Computed values

Within MACE-MPA-0 (machine-learned potential), Bi2TiAlO6 in P4/mmm, no. 123 is found to have a formation energy per atom of -2.14 eV per atom. WTiSe2Te2 in P3m1, no. 156 was studied in r2SCAN+D3(BJ), where its formation energy per atom equals -0.62 eV per atom. Within PBEsol, TiPtZn2 in Fm-3m, no. 225 is found to have a formation energy per atom of -0.49 eV per atom. Within PBEsol, InGa3Sb4 in P3m1, no. 156 is found to have a formation energy per atom of -0.08 eV per atom. LiMgAuSn in F-43m, no. 216 was studied in PBEsol, where its formation energy per atom equals -0.45 eV per atom. Within PBE, TiZrC2 in P4/nmm (remark: doubtful: it includes the strain energy of another functional's geometry) is found to have a formation energy per atom of -0.84 eV per atom. Within PBE, BiInGa2O6 in R3, no. 146 is found to have a formation energy per atom of -1.53 eV per atom. Within PBEsol, ZrSiC2 in P3m1, no. 156 (P3m1 order with 38% unlike pairs) is found to have a formation energy per atom of -0.01 eV per atom. Sc2AlN3 in C2/m, no. 12 was studied in PBEsol, where its formation energy per atom equals -1.75 eV per atom. Al2SiO5 in C2/c, no. 15 was studied in PBEsol, where its formation energy per atom equals -2.97 eV per atom. As measured, Al2SiO5 (phase not stated) has a formation enthalpy of -619.5 kcal/mol (298 K). Within SevenNet-0 (machine-learned potential), InGaAl2N4 in P-42m is found to have a formation energy per atom of -0.78 eV per atom. Pr2Cr12Ni9C6 in Fm-3m, no. 225 was studied in PBE, where its formation energy per atom equals 0.15 eV per atom. Within PBE, ZrTaN2 in P-3m1, no. 164 (remark: doubtful: it includes the strain energy of another functional's geometry) is found to have a formation energy per atom of -1.11 eV per atom. Cu3ZnS4 in P3m1, no. 156 was studied in LDA, where its formation energy per atom equals -0.43 eV per atom. ScB2P3 in Cmcm, no. 63 was studied in MACE-MPA-0 (machine-learned potential) (remark: doubtful: it includes the strain energy of another functional's geometry), where its formation energy per atom equals -0.26 eV per atom. Ga3AlAs2Sb2 in Cm, no. 8 was studied in PBEsol, where its formation energy per atom equals -0.20 eV per atom. In3PSb2 in P3m1 was studied in PBE, where its formation energy per atom equals -0.11 eV per atom. Within PBE+D3(BJ), GaAl2N3 in P3m1, no. 156 (P3m1 order with 17% unlike pairs) (remark: doubtful: it includes the strain energy of another functional's geometry) is found to have a formation energy per atom of -1.18 eV per atom. P2TaOsO8 in I-4, no. 82 was studied in PBE (remark: doubtful), where its formation energy per atom equals -1.44 eV per atom. FePt3Co2 in Pmmm, no. 47 was studied in WC (remark: doubtful: it includes the strain energy of another functional's geometry), where its formation energy per atom equals -0.11 eV per atom. Within PBE, titanium dioxide-II in Pbcn, no. 60 (remark: doubtful) is found to have a formation energy per atom of -3.02 eV per atom. Measurements on TiO2 (phase not stated) find a formation enthalpy of -944.7 kJ/mol (298 K). Lu4P2O3 in P-6m2, no. 187 was studied in PBE, where its formation energy per atom equals -2.40 eV per atom. FeCo2Ni in P-6m2 was studied in PBE (remark: doubtful: it includes the strain energy of another functional's geometry), where its formation energy per atom equals 0.06 eV per atom. Within MACE-MPA-0 (machine-learned potential), Li4Cu2AgAl in R-3m is found to have a formation energy per atom of -0.08 eV per atom. Within PBE, LuTaO4 in P-4m2 is found to have a formation energy per atom of -3.03 eV per atom. Within PBE, AgCuIn in I4mm is found to have a formation energy per atom of 0.05 eV per atom. BaAuTeF in P4/nmm was studied in PBE+D3(BJ), where its formation energy per atom equals -1.89 eV per atom. WHfSi2 in Pmc2_1, no. 26 was studied in PBEsol, where its formation energy per atom equals -0.40 eV per atom. BaCaMn2Bi4 in P4mm, no. 99 was studied in SevenNet-l3i5 (machine-learned potential) (remark: not the ground state), where its formation energy per atom equals -0.29 eV per atom. Within r2SCAN+rVV10, WMoS3Se in P3m1, no. 156 is found to have a formation energy per atom of -0.93 eV per atom. SnC7 in P-43m, no. 215 was studied in PET-OMAD-S (machine-learned potential), where its formation energy per atom equals 1.28 eV per atom. Within PET-OMat-S+D3(BJ) (machine-learned potential), sphalerite (zinc sulfide) is found to have a formation energy per atom of -0.88 eV per atom. Experimentally, it has a formation enthalpy of -206.1 kJ/mol, or -1.068 eV/atom.